DFT results

With PBE, we obtain for tetragonal Cs₂AgYF₆ (#139) a volume of 20.6 Å3/atom.
With LDA, we obtain for trigonal EuSiCO (#156) a magnetization M of 1.53 μB per atom.
With SCAN, we obtain for tetragonal Ti₃NbO₈ (#115) an electronic DOS in a window of about ±0.4 eV centered on the Fermi energy of 0.353 states/eV per atom, a near-EF spin polarization of 74.13 % and a largest local spin magnetic moment μ_spin of 0.422 Bohr magnetons.
Calculations on HfTiWC (P-6m2) with MACE-MPA-0 (machine-learned potential) yield an incompressibility of 181 GPa.
Calculations on zincblende gallium phosphide with HSE06@PBE yield a calculated band gap of 2.26 eV. When it is measured, the band gap is 2.26 eV (approximate).
Calculations on YRuBi (F-43m) with PBEsol yield an electronic DOS in a window of about ±0.2 eV centered on the Fermi energy of 1.276 states/eV per atom, a mean magnitude of the group velocity on the Fermi surface of 3.267 10⁵ m/s, a Hill shear modulus of 36.50 GPa, a Young's modulus (Voigt–Reuss–Hill average) of 97.71 GPa, a C11 of 167.2 GPa and a C12 of 67.73 GPa.
Calculations on cubic Laves phase CaAl₂ with PET-OMAD-S (machine-learned potential) yield an enthalpy of formation of -0.34 eV per atom. In the lab, it shows a formation enthalpy of -100 kJ/mol.
With PBE+U, we obtain for monoclinic Ca₃MnSi₂O₈ (#15) a magnetization M of 0.36 μB per atom.
With MACE-MPA-0 (machine-learned potential), we obtain for Al4P3As (Cm) (-3.6% uniaxial strain along [010], other dimensions held) a strain energy of 14.50 meV per atom and a uniaxial stress σ (positive in tension) of -6.179 GPa.
With PBE0, we obtain for hexagonal diamond silicon (#194) a calculated band gap of 1.65 eV. In experiments on Si (P63/mmc), the band gap is 1.2 eV (4-layer polytype, optical transmission).
With optB88-vdW, we obtain for B2 ruthenium monosilicide (ε_biax = -2% in the (001) plane) a strain energy of 18.05 meV per atom and an average of the two in-plane principal stresses (tension taken as positive) of -11.43 GPa.
With PBEsol, we obtain for tetragonal Sn₂GeSiO₈ (#82) an enthalpy of formation of -1.92 eV per atom.
With MACE-MPA-0+D3(BJ) (machine-learned potential), we obtain for tetragonal magnesium titanate (#99) a volume of 12.6 Å3/atom. Experiment gives MgTiO3 (R-3) a volume of 10.26 Å³/atom (diffraction).
Calculations on trigonal Ta₂NbCN₂ (#156) with r2SCAN (remark: doubtful: it includes the strain energy of another functional's geometry) yield an enthalpy of formation of -1.03 eV per atom.
With PBE, we obtain for tetragonal Ge₅SiN₈ (#82) a calculated lowest direct bandgap of 2.344 eV.
Calculations on tetragonal ReMoO₆ (#129) with r2SCAN yield a unit-cell parameter a of 5.290 Å, a unit-cell parameter c of 7.724 Å, a calculated density of 5.810 g/cm3, an avg. NN distance rNN of 1.807 Å, a minimum distance from Re to its nearest neighbors of 1.749 Å and a longest Re–neighbour distance in the first coordination sphere of 2.076 Å.